Formula	Symmetry	System	Theory	Remark	Result	lab value
Sr3Ga3Ge2SbO14	P321	-	HSE06	-	calculated energy band gap 5.05 eV	-
MgNb2Ni3	P4/mmm	biaxially strained by +1.6% in the (001) plane	PET-OMAD-S (machine-learned potential)	without LO-TO splitting	highest Γ-point phonon frequency 283 cm^-1	-
NiB	I4_1/amd	-	PET-OMat-S (machine-learned potential)	-	cell volume per atom 8.0 Å3/atom	NiB (Cmcm): volume 8.02 Å³/atom (diffraction)
NbW3	Immm	under 2 GPa	PBEsol	-	cell volume per atom 16.0 Å3/atom	-
Ni2SnSb	R-3m	-	AM05	-	calculated energy band gap 0.00 eV	-
LaInN	P4/nmm	-	MACE-MPA-0 (machine-learned potential)	-	stiffness matrix element C44 3.93 GPa; VRH Poisson's ratio 0.377; longitudinal sound velocity v_l (polycrystalline) 3.118 km/s; polycrystalline transverse sound velocity 1.387 km/s; Θ_D (elastic) 150.0 K	-
ordered Ga0.6Al0.4P0.6Sb0.4	Imm2	biaxially strained by -2% in the (001) plane	PET-OMat-S (machine-learned potential)	-	lowest optical phonon frequency at Γ (imaginary shown as negative) 46.30 cm^-1	-
Ag2GeSTe2	P3m1	-	HSE06	-	mean density of states in a window of roughly ±0.2 eV centred on E_F 0.580 states/eV per atom	-
cubic Na3Sb	Fm-3m	biaxially strained by +2.25% in the (001) plane	GLLB-SC	-	calculated E_g^dir 1.996 eV	Na3Sb (hexagonal, P63/mmc): band gap 1.1 eV (n-type photocathode)
CaCu2Se2	P-3m1	-	GAM	-	Θ_D (elastic) 260.1 K	-
wurtzite MgTe	P63mc	-3% uniaxial strain along [11-20]	r2SCAN	without LO-TO splitting	highest Γ-point phonon frequency 270 cm^-1	-
FeTe	Fm-3m	-	OFR2	not the ground state	magnetic moment per atom 1.48 μB/atom	-
ordered Cd0.5Zn0.5Sc2O4	F-43m	-	PET-OMAD-S (machine-learned potential)	-	lowest optical phonon frequency at Γ (imaginary shown as negative) 114.4 cm^-1; lattice thermal conductivity at 300 K, averaged over x, y and z 8.535 W/m·K; average κ_L at 300 K (isotopically pure) 8.618 W/m·K	-
Ba3La	P-6m2	-	LDA	-	mean density of states in a window of roughly ±0.2 eV centred on E_F 1.463 states/eV per atom; mean magnitude of the group velocity on the Fermi surface 2.240 10⁵ m/s	-
ordered Sr0.5Ca0.5SnTe0.5S1.5	Pm	-	PBEsol	doubtful	static dielectric constant κ 31.2	-
Ga3BN3As	P3m1	-	HSE06	-	calculated energy band gap 0.00 eV	-